Zr2BiAs (P63/mmc), Pb substituting for Bi, 1 in 8 / r²SCAN / lattice constant a: 3.958 Å / lattice constant c: 13.63 Å / mean distance from the doped site to its 6 nearest neighbours: 3.019 Å / change in volume per atom: -0.105 %
ordered InTe0.5S0.5 (Pmn21), neutral S-on-In antisite defect (next to 1 In, 1 S and 2 Te), vs. pure elements, 32 atoms/cell / PET-OMat-S (machine-learned potential) (remark: doubtful: it relaxed to a cell whose proportions differ from the given one's by over 8%) / defect formation energy: 1.86 eV
Pd2Au2Ag3 (C2/m), (110) surface, 11.0-Å-thick slab / EAM (force field) / surface energy: 1.44 J/m²
Hf2ZrNbN4 (I-4m2), (100) surface, 9.0 Å film / PBEsol / surface energy: 1.67 J/m²
chalcopyrite ZnSiP2 (I-42d), W substituting for Si, 1 in 8 / r²SCAN / lattice constant a: 5.387 Å / lattice constant c: 10.53 Å / mean distance from the doped site to its 4 nearest neighbours: 2.345 Å / change in volume per atom: 1.256 %
ordered Ba0.5Ca0.5Au (P4/mmm) / MACE-MPA-0 (machine-learned potential) / volume: 28.3 Å³ per atom
CdTiN2 (Pna21) / HSE06 / lattice constant a: 5.853 Å / lattice constant b: 6.906 Å / lattice constant c: 5.500 Å / density: 5.626 g/cm³ / mean distance to the nearest neighbour: 1.998 Å / mean distance from Cd to its 4 nearest neighbours: 2.279 Å
GaAlBi2 (I-42d), (110) surface, 9.0 Å film / r²SCAN / surface energy: 0.43 J/m²
As2SeSBr2 (Pm) / LDA / energy of mixing from AsSBr and AsSeBr in the P21/m structure: 2.009 meV/atom
Cu2GeS3 (Imm2), (010) surface, 5.5-Å-thick slab / HSE06 / calculated smallest direct gap: 1.069 eV [measured: bulk Cu2GeS3 (Cc): band gap 1.59 eV (exciton photoluminescence)]
LaTaO4 (I41/a) / MACE-MPA-0+D3(BJ) (machine-learned potential) / volume: 14.1 Å³ per atom [measured: LaTaO4 (Cmc21): volume 13.63 Å³/atom (diffraction)]
Pt7Ni2, (11-20) slab, thickness ≈ 7 Å, indexed as {211} in the underlying cubic cell, Au substituted for the outermost Pt / PBEsol / mean distance to the nearest neighbour: 2.602 Å / height between the outermost atoms: 6.368 Å / distance from a replaced site to the nearest atom of the rest of the film: 2.680 Å
CrAl4, (101) slab, ~12 Å slab cut parallel to {215} of the tetragonal parent structure, with In occupying the outermost Al sites / rMS-RPBEl / calculated band gap: 0.00 eV
Fe2PtAu, (110) slab, roughly 8 Å in thickness, outermost Au sites occupied by Li / PBEsol / density of states within about 0.2 eV of the Fermi level: 0.887 states/eV per atom / spin polarisation near the Fermi level: -57.67 % / largest spin moment on one atom: 2.966 μB
TiPtS3Se (Cm), neutral S monovacancy (site 1 of 3), vs. pure elements, 36 atoms/cell / r2SCAN+D3(BJ) / defect formation energy: 1.61 eV
MgPtSn (P-62m), (10-10) surface, 10.7 Å film / MS-PBEl / work function: 4.37 eV